{"compound": "rhombohedral BaTiO3", "space_group": "R3m", "method": "r2SCAN", "total magnetic moment per atom [μ_B/atom]": 0.00}
{"compound": "Mn3GeO6", "space_group": "#146", "method": "r²SCAN+U", "total magnetic moment per atom [μ_B/atom]": 0.30}
{"compound": "CaAu2(CN)4", "space_group": "P2/m", "method": "r2SCAN", "total magnetic moment per atom [μ_B/atom]": 0.00}
{"compound": "scandium metaphosphate", "space_group": "#9", "method": "r²SCAN0", "total magnetic moment per atom [μ_B/atom]": 0.00}
{"compound": "CrV3O8", "space_group": "#12", "method": "r²SCAN+U", "total magnetic moment per atom [μ_B/atom]": 0.42}
{"compound": "Cr5Te8", "space_group": "#10", "method": "r2SCAN", "total magnetic moment per atom [μ_B/atom]": 1.14, "measured": "CrTe1.6 (alloy, C2/m): saturation moment per atom 0.9231 μB (saturation magnetization)"}
{"compound": "K2CoO3", "space_group": "#64", "method": "HSE06", "total magnetic moment per atom [μ_B/atom]": 0.00}
{"compound": "Ca2Cr2O5", "space_group": "#46", "method": "r2SCAN", "total magnetic moment per atom [μ_B/atom]": 0.00}
{"compound": "SrLaZnTaO6", "space_group": "#216", "method": "r2SCAN", "total magnetic moment per atom [μ_B/atom]": 0.00}
{"compound": "kagome FeSn", "space_group": "P6/mmm", "method": "r2SCAN", "total magnetic moment per atom [μ_B/atom]": 1.20}
{"compound": "La3TaSb2As3", "space_group": "P63/mcm", "method": "r2SCAN", "total magnetic moment per atom [μ_B/atom]": 0.00}
{"compound": "RbPbBrCl2", "space_group": "#127", "method": "r²SCAN+rVV10", "total magnetic moment per atom [μ_B/atom]": 0.00}
{"compound": "Li2FeBO4", "space_group": "#7", "method": "r²SCAN+U", "total magnetic moment per atom [μ_B/atom]": 0.00}
{"compound": "La2ZnSi2", "space_group": "P63/mmc", "method": "r2SCAN", "total magnetic moment per atom [μ_B/atom]": 0.00}
{"compound": "Co3MnF12", "space_group": "#2", "method": "HSE06", "total magnetic moment per atom [μ_B/atom]": 0.38}
{"compound": "Nd2CrN2S", "space_group": "Pmmn", "method": "HSE06", "remark": "4f moments left out", "total magnetic moment per atom [μ_B/atom]": 0.00}
{"compound": "lithium iron sulfide", "space_group": "#156", "method": "r²SCAN+rVV10", "remark": "the magnetic order is undecided", "total magnetic moment per atom [μ_B/atom]": 0.00}
{"compound": "calcite-type aluminum orthoborate", "method": "PBE", "total magnetic moment per atom [μ_B/atom]": 0.00}
{"compound": "Ni2CoF6", "space_group": "#136", "method": "r²SCAN+U", "total magnetic moment per atom [μ_B/atom]": 0.00}
{"compound": "Zr4Ir4Sn3", "space_group": "#215", "method": "r2SCAN", "total magnetic moment per atom [μ_B/atom]": 0.00}
{"compound": "La2FeAlO6", "space_group": "#14", "method": "r²SCAN+U", "total magnetic moment per atom [μ_B/atom]": 0.00}
{"compound": "VNF", "space_group": "#84", "method": "PBE", "total magnetic moment per atom [μ_B/atom]": 0.33}
{"compound": "FeNiP", "space_group": "#62", "method": "PBE", "total magnetic moment per atom [μ_B/atom]": 0.00}
{"compound": "CoFe2TcO6", "space_group": "#33", "method": "r²SCAN+U", "total magnetic moment per atom [μ_B/atom]": 0.40}
{"compound": "ScZr3Co2", "space_group": "#67", "method": "r2SCAN", "total magnetic moment per atom [μ_B/atom]": 0.00}
{"compound": "molybdenum sulfide selenide", "space_group": "#164", "method": "r²SCAN+D4", "total magnetic moment per atom [μ_B/atom]": 0.00}
{"compound": "Na3Rh7B6", "space_group": "#22", "method": "r2SCAN", "total magnetic moment per atom [μ_B/atom]": 0.00}
{"compound": "Cs2LiLaBi2", "space_group": "#115", "method": "r2SCAN", "total magnetic moment per atom [μ_B/atom]": 0.00}
{"compound": "LiFeSi2O6", "space_group": "#4", "method": "r²SCAN+U", "total magnetic moment per atom [μ_B/atom]": 0.00}
{"compound": "Mg2Ni3GeO8", "space_group": "#160", "method": "r2SCAN", "remark": "the magnetic order is undecided", "total magnetic moment per atom [μ_B/atom]": 0.29}
{"compound": "zinc hexafluorostannate", "space_group": "#148", "method": "r2SCAN", "total magnetic moment per atom [μ_B/atom]": 0.00}
{"compound": "Li3AuO3", "space_group": "C2/m", "method": "HSE06", "total magnetic moment per atom [μ_B/atom]": 0.00}